formula, symmetry, system, observed, functional, remark, result
SrV10O15 (strontium vanadium oxide), "Cmce, orthorhombic", +1% strain applied along the [010] axis, -, r2SCAN meta-GGA, doubtful, "largest spin moment on one atom 1.718 μB; uniaxial stress, positive in tension 1.743 GPa"
Na3AlF6, I4/mmm, at 5 GPa, -, HSE06 hybrid DFT, -, calculated smallest direct gap 7.647 eV
NaGaBi intermetallic, "C2/m, monoclinic", -, -, r2SCAN meta-GGA, -, density of states within about 0.2 eV of the Fermi level 0.065 states/eV per atom
BaMg2Ag4 intermetallic, "I4/mmm, tetragonal", -, -, DFT (PBEsol), -, density of states within about 0.2 eV of the Fermi level 0.328 states/eV per atom
MnN2O2, "P-3m1, trigonal", -, -, r²SCAN+rVV10, -, largest spin moment on one atom 2.973 μB
Ba2BiTaO6 (barium bismuth tantalum oxide), "R-3, rhombohedral", under 6 GPa, -, r2SCAN meta-GGA, -, mean electron mass 0.51 m_e
Ti2WHf3 intermetallic, "P4/mmm, tetragonal", -, -, HSE06 hybrid DFT, -, density of states within about 0.2 eV of the Fermi level 1.274 states/eV per atom
AlB2-type CrB2, -, -, -, DFT-LDA, -, net moment 0.10 μB/atom
MnFe2Al intermetallic, "P4/mmm, tetragonal", -, -, PET-OMat-S (machine-learned potential), -, energy of formation -0.17 eV/atom
Ru5Rh, C2/m, +1.2% biaxial strain in the (001) plane, -, r²SCAN+rVV10, -, density of states within about 0.4 eV of the Fermi level 0.883 states/eV per atom
Ta2WGe2 (tantalum tungsten germanide), "P4/mbm, tetragonal", ε_biax = -1.5% in the (001) plane, -, r2SCAN meta-GGA, -, volume 15.8 Å³/atom
PI5, "P4/nmm, tetragonal", under 8 GPa, -, r²SCAN+D4, doubtful, density of states within about 0.4 eV of the Fermi level 0.489 states/eV per atom
Ru2N (ruthenium nitride), "I41/amd, tetragonal", -, -, HSE06 hybrid DFT, -, density of states within about 0.2 eV of the Fermi level 0.806 states/eV per atom
WGe, P4/nmm, -, -, r²SCAN-L, -, volume 15.4 Å³/atom
GeSi2O6, "C222, orthorhombic", ε_biax = -1.6% in the (001) plane, -, DFT (PBEsol), -, volume 14.7 Å³/atom
C6H22N2O6P2, "P21/c, monoclinic", -, "volume = 8.55 Å³/atom (183 K, diffraction)", r²SCAN+D3(BJ), -, volume 8.1 Å³/atom
BaLi4Y4, I4/mmm, -, -, SevenNet-0 (machine-learned potential), -, volume 30.5 Å³/atom
KNaSr2Cl6 (potassium sodium strontium chloride), "R3, rhombohedral", -, -, HSE06 hybrid DFT, -, volume 31.6 Å³/atom
Mg2AgAlS4 (magnesium silver aluminum sulfide), "Fmm2, orthorhombic", -, -, SOGGA11, -, volume 22.6 Å³/atom
YVO4 (yttrium vanadium oxide), "I41/amd, tetragonal", -, -, SCAN, -, mean electron mass 1.15 m_e
3R-MoSe2, -, -, -, r²SCAN+D3(BJ), -, volume 20.5 Å³/atom
ordered Hf0.25Zr0.75O2, "P1, triclinic", -, -, r²SCAN+rVV10, -, mean electron mass 1.95 m_e
Sr2BiSbO4BrCl, "Pm, monoclinic", under 2 GPa, -, HSE06 hybrid DFT, -, longest distance from Cl to its first shell of neighbours 3.071 Å; change in volume -4.748 %
BaMn2F6, P-31m, -, -, PET-OMat-S (machine-learned potential), -, bulk modulus 53 GPa
TiHf2NbO8, C222, -, -, MACE-MPA-0 (machine-learned potential), -, lowest optical phonon at the zone centre (negative if imaginary) -34.97 cm⁻¹
Pd3InSn2Sb6, R-3, -, -, BEEF-vdW, -, energy of formation -0.17 eV/atom
Ti2Ni2SiGe, P21/m, at 12 GPa, -, HSE06 hybrid DFT, -, calculated band gap 0.00 eV
RbNiO6I, "P312, trigonal", under 6 GPa, -, DFT (PBEsol), -, onset of strong absorption (10 per μm) 1.644 eV; reflectance at 589 nm 20.64 %; refractive index at 589 nm 2.372
Ti6NiBi2 intermetallic, "P-62m, hexagonal", -, -, DFT-LDA, -, volume 17.4 Å³/atom
Ag2HgSiSTe3, Cm, -, -, PBE0-1/3, -, calculated band gap 2.25 eV
TaRhCo2, P4/mmm, "-3% biaxial strain in the (100) plane, other dimensions held", -, r2SCAN meta-GGA, -, "density of states within about 0.2 eV of the Fermi level 0.634 states/eV per atom; mean Fermi velocity 3.682 10⁵ m/s; energy relative to the unstrained cell 48.27 meV/atom; mean in-plane stress, positive in tension -21.54 GPa"
Ba3ZrTi2O9 (barium zirconium titanium oxide), "Amm2, orthorhombic", under 12 GPa, -, GW (G0W0@r²SCAN), -, calculated band gap 3.73 eV